Simulation summary

With DFT-r2SCAN, we obtain for elpasolite Rb2NaAlF6 [Fm-3m] an electron effective mass m* of 0.49 m0. With DFT-HSE06, we obtain for ZnY2Si2 [#71] a volume of 20 Å^3/atom. Calculations on In2AuSc3 [#123] with DFT-r2SCAN yield a volume of 21 Å^3/atom. Calculations on Cr2SiMoC4 [#156] with mBEEF yield a ΔEf of 0.4 eV per atom. Calculations on Ni5Ta [#65] (in the unit cell of VNi5) with DFT-HSE06 yield a calculated electronic band gap of 0.0 eV. Calculations on CuMoTi2 [#123] with DFT-r2SCAN yield a density of states within about 0.2 eV of the Fermi energy of 0.938 states/eV per atom, a Fermi velocity averaged over the Fermi surface of 3.378 10⁵ m/s, a ħω_p (directional average) of 4.801 eV, a bare in-plane plasma frequency ωp,ab of 4.828 eV, a mean ρ0 × λ over crystal directions of 8.420 10⁻¹⁶ Ω m² and a bulk resistivity × MFP, basal plane of 8.082 10⁻¹⁶ Ω m². Calculations on BiNiSe [#31] with DFT (LDA) yield a volume of 20 Å^3/atom. With DFT-r2SCAN, we obtain for ZnBaGe [#194] ((0001) plane strained biaxially by +2.4%) (remark: without LO-TO splitting) a highest Γ-point phonon frequency of 171 cm^-1. Calculations on InGaAl4N2As4 [Cm] with DFT-r2SCAN yield a volume of 19 Å^3/atom. With rVV10, we obtain for Zr2CAs [R3m] a calculated electronic band gap of 0.0 eV. Calculations on BiMg2PO6 [#63] with SevenNet-l3i5 (machine-learned potential) yield a ΔEf of -2.3 eV per atom. Calculations on Zn2MgTe3 [#31] with DFT-r2SCAN yield a calculated density of 4.923 g cm⁻³, an average nearest-neighbor distance of 2.670 Å, a unit-cell parameter a of 4.397 Å, a cell parameter along the b axis of 13.29 Å, a c-axis length of 6.208 Å and an average of the 4 shortest interatomic distances from the Te site of 2.700 Å. With DFT-r2SCAN, we obtain for D022 Ni3V ((001) plane strained biaxially by -0.75%) a volume of 11 Å^3/atom. In the lab, unstrained Ni3V (I4/mmm) shows a volume of 11.31 Å³/atom (diffraction). With rigid-ion Morse (force field), we obtain for ordered Mg0.5Zn0.5O [#31] (+1.6% biaxial strain parallel to (001), zero out-of-plane strain) a strain energy Es of 5.548 meV per atom and an average of the two in-plane principal stresses (tension taken as positive) of 4.326 GPa. Calculations on Ga3AlIn2As6 [#1] with DFT-r2SCAN (remark: doubtful) yield a static dielectric constant κ of 14. With PBEsol+U, we obtain for CsLiMnTe2 [I-4m2] (+1.6% biaxial strain in the (001) plane, other dimensions held) (remark: not the ground state) a total magnetic moment per atom of 1.0 μB per atom.